ScFe2 [Fd-3m]; r²SCAN; volume per atom: 14.5 Å^3/atom; vs lab value: volume 14.53 Å³/atom (diffraction)
Br8Ca3Te5Y4 [C2/m]; r2SCAN+rVV10; volume per atom: 34.0 Å^3/atom
S3ScY [Pnma]; HSEsol; volume per atom: 20.6 Å^3/atom
Cl6IrTl [F-43m]; r²SCAN; volume per atom: 28.3 Å^3/atom
MgSc2S4 [Fd-3m]; r2SCAN+D3; volume per atom: 21.3 Å^3/atom; vs lab value: volume 21.43 Å³/atom (diffraction)
Cl5H3NSb [Cm]; r2SCAN+D4; volume per atom: 22.6 Å^3/atom
KMn6O12 [P-1]; r2SCAN+U; volume per atom: 14.9 Å^3/atom
KLi2P [R-3m]; r2SCAN+rVV10; volume per atom: 21.7 Å^3/atom
AgCs2Sb [Cmcm]; PBE; volume per atom: 43.8 Å^3/atom
NaLi2BN2 [I4/mmm]; r2SCAN+rVV10; volume per atom: 10.3 Å^3/atom
CrH4Na [P2_1/c]; r²SCAN; volume per atom: 9.6 Å^3/atom
CsMnO4V [R-3m]; r2SCAN+U; volume per atom: 19.8 Å^3/atom
Fe2MnSb [Fm-3m]; r²SCAN; volume per atom: 14.2 Å^3/atom
Ga6IrRe [Pmn2_1]; r²SCAN; volume per atom: 18.1 Å^3/atom
Fe2O3 [P-31c]; r²SCAN; volume per atom: 10.5 Å^3/atom; vs lab value: Fe2O3 (R-3c): volume 10.09 Å³/atom (diffraction)
YScCuZn [P4/nmm]; r²SCAN; volume per atom: 19.6 Å^3/atom
Se2Br3Cl [R3]; r2SCAN+D4; volume per atom: 31.8 Å^3/atom
SrSO4 [I41/amd]; PBE; volume per atom: 14.6 Å^3/atom; vs lab value: SrSO4 (Pnma): volume 12.78 Å³/atom (diffraction)
K4O5Rh [I4]; r²SCAN; volume per atom: 17.3 Å^3/atom
AlAu2CaIn [P4/nmm]; r²SCAN; volume per atom: 22.0 Å^3/atom
NpPdAs [P63/mmc]; r²SCAN; volume per atom: 21.1 Å^3/atom
brownmillerite-type AlCa2MnO5; r²SCAN; volume per atom: 11.9 Å^3/atom; vs lab value: volume 11.87 Å³/atom (diffraction)
BeCsO4V [P-3m1]; r2SCAN+rVV10; volume per atom: 15.0 Å^3/atom
Ge6LaY2 [P4_2/nmc]; r²SCAN; volume per atom: 22.2 Å^3/atom